Simulation summary

Sr3HfTi2O9 (space group Cmmm), -1% biaxial strain in the (001) plane by DFT-PBEsol -> lattice parameter a 5.540 Å, b 16.62 Å, unit cell dimension c 4.006 Å, calculated density 6.131 g/cm3, mean nearest-neighbor separation 2.092 Å, minimum distance from O to its nearest neighbors 1.909 Å
CSi<sub>3</sub> (space group P-4m2, no. 115) by GFN1-xTB (tight binding) -> Hill-averaged shear modulus G<sub>H</sub> 67.27 GPa, modulus of elasticity (Hill average) 171.9 GPa, C11 221.1 GPa, C12 73.86 GPa, C13 94.67 GPa, C33 192.3 GPa
PbGe<sub>3</sub>Se<sub>4</sub> (space group Pm, no. 6) by optB88-vdW -> heat of formation -0.36 eV/atom
ordered MoSe<sub>0.5</sub>Te<sub>1.5</sub> (space group P3m1, no. 156), -3% [0001] uniaxial strain, lateral dimensions fixed by rev-vdW-DF2 -> strain energy 4.293 meV atom⁻¹, tension-positive uniaxial stress -1.954 GPa
cassiterite (SnO<sub>2</sub>) by DFT-PBE -> computed VBM–CBM gap 0.96 eV; vs observed: band gap = 3.5 eV (n-type electrode)
ordered ZnSe<sub>0.5</sub>Te<sub>0.5</sub> (space group P-4m2, no. 115) by PET-MAD-S 1.6 (machine-learned potential) -> mean atomic volume 25.5 Å3/atom
InBN<sub>2</sub> (space group P3m1, no. 156) by DFT (LDA) -> heat of formation -0.13 eV/atom
WRu<sub>3</sub>O<sub>8</sub> (space group C2/m, no. 12) by PET-OMAD-S (machine-learned potential) -> mean atomic volume 10.6 Å3/atom
Cd<sub>3</sub>BeSe<sub>2</sub>Te<sub>2</sub> (space group P3m1, no. 156) by DFT-PBE -> m<sub>e</sub>* 0.08 m_e
Ru<sub>6</sub>CoNiSi<sub>4</sub> (space group Pm, no. 6) by PET-OMat-S (machine-learned potential) -> Hill-averaged shear modulus G<sub>H</sub> 92.42 GPa, modulus of elasticity (Hill average) 244.9 GPa
CsKSn<sub>2</sub>Cl<sub>6</sub> (space group P4/mmm, no. 123) by DFT-PBEsol -> calculated density 3.115 g/cm3, mean nearest-neighbor separation 2.965 Å, lattice parameter a 5.488 Å, unit cell dimension c 11.01 Å, average of the 2 shortest interatomic distances from the Cl site 2.748 Å
orthorhombic ZnSiN<sub>2</sub> (space group Pna2<sub>1</sub>, no. 33), +2% (010) biaxial strain, out-of-plane dimension fixed by DFT-PBE -> total (electronic + ionic) dielectric constant 10.8
Mo<sub>2</sub>Re<sub>2</sub>SSe<sub>7</sub> (space group P3m1, no. 156) by rev-vdW-DF2 -> DOS within ~0.4 eV of E<sub>F</sub> 0.581 states/eV per atom
hexagonal ReB<sub>2</sub> (space group P6<sub>3</sub>/mmc, no. 194), +2% [1-100] uniaxial strain by PBEsol+SOC -> DOS within ~0.2 eV of E<sub>F</sub> 0.218 states/eV per atom
Cu<sub>2</sub>CoAl (space group P3m1, no. 156) by PET-OMat-S (machine-learned potential) (remark: without LO-TO splitting) -> top zone-centre optical mode 334 cm⁻¹
fergusonite YTaO<sub>4</sub> (space group C2/c, no. 15) by RPBE (remark: doubtful: it includes the strain energy of another functional's geometry) -> heat of formation -3.09 eV/atom; vs observed: formation enthalpy = -2067 kJ/mol (powder, 298 K, oxide melt solution calorimetry)
BaAl<sub>2</sub>PbO<sub>6</sub> (space group R32, no. 155), under an applied pressure of 6 GPa by DFT-PBE -> lattice parameter a 5.401 Å, unit cell dimension c 13.37 Å, calculated density 7.295 g/cm3, mean nearest-neighbor separation 2.022 Å, minimum distance from Pb to its nearest neighbors 2.223 Å, maximum first-shell Pb–neighbour separation r<sub>max</sub> 2.223 Å
CoPtNi6 (space group P4/mmm) by DFT-PBE (remark: doubtful: it includes the strain energy of another functional's geometry) -> heat of formation -0.01 eV/atom
MgCdZnO<sub>3</sub> (space group P3m1, no. 156), +1.5% [0001] uniaxial strain by revPBE+D3 -> strain energy 1.444 meV atom⁻¹, tension-positive uniaxial stress 2.358 GPa
InGaO3 (space group R3c), +1.6% biaxial strain in the (0001) plane by revPBE -> strain energy 6.266 meV atom⁻¹, average in-plane normal stress (+ tensile, − compressive) 5.114 GPa
Pb<sub>2</sub>SnTiO<sub>6</sub> (space group P4mm, no. 99) by DFT-PBE -> lowest zone-center optical phonon frequency (negative if imaginary) 22.32 cm⁻¹, mean high-frequency relative permittivity 6.209, mean long-wavelength refractive index 2.492, birefringence n<sub>∥</sub> − n<sub>⊥</sub> relative to the optic axis -0.101
H<sub>2</sub>TeO<sub>3</sub> (space group P1, no. 1) by AM05 -> m<sub>e</sub>* 0.87 m_e
Zr10Pb7 (space group P-31m) by DFT-PBEsol -> heat of formation -0.35 eV/atom
Y<sub>3</sub>ScO<sub>6</sub> (space group R3, no. 146), biaxial ε<sub>∥</sub> = +0.5%, (10-10) plane by PET-OMAD-S (machine-learned potential) -> strain energy 0.485 meV atom⁻¹, average in-plane normal stress (+ tensile, − compressive) 1.168 GPa
ZrTa<sub>5</sub>C<sub>6</sub> (space group P-3m1, no. 164), +1% [11-20] uniaxial strain by PET-OMat-S (machine-learned potential) -> mean atomic volume 11.5 Å3/atom
BiSbTe3 (space group R3m), +4.5% shear strain between [11-20] and [1-100] by HSE03 (remark: doubtful: the gap is so narrow that the bands may be crossed or inverted) -> computed lowest direct bandgap 0.078 eV
hcp Re (space group P6<sub>3</sub>/mmc, no. 194), under an applied pressure of 10 GPa by DFT (LDA) -> computed VBM–CBM gap 0.00 eV; vs observed: Re (P63/mmc) at ambient pressure: band gap = 0 eV (a metal, no gap)
zinc-blende ZnS, biaxial ε<sub>∥</sub> = -0.5%, (111) plane by Stillinger-Weber (force field) -> strain energy 0.330 meV atom⁻¹, average in-plane normal stress (+ tensile, − compressive) -0.550 GPa
SrAl<sub>2</sub>SnO<sub>6</sub> (space group Imm2, no. 44), under an applied pressure of 3 GPa by DFT-PBE -> mean atomic volume 10.6 Å3/atom
OsSbSe (space group P21/c), +1.6% biaxial strain in the (001) plane by mBJ -> computed lowest direct bandgap 1.427 eV
rock-salt KBr (space group Fm-3m) by PET-OMat-S+D3(BJ) (machine-learned potential) -> mean atomic volume 35.4 Å3/atom; vs observed: volume = 35.94 Å³/atom (diffraction)
AlB<sub>3</sub>N<sub>4</sub> (space group Imm2, no. 44), under an applied pressure of 0.5 GPa by PBE+D3(BJ) -> lattice parameter a 2.636 Å, b 13.04 Å, unit cell dimension c 4.703 Å, calculated density 2.371 g/cm3, mean nearest-neighbor separation 1.499 Å, minimum distance from N to its nearest neighbors 1.366 Å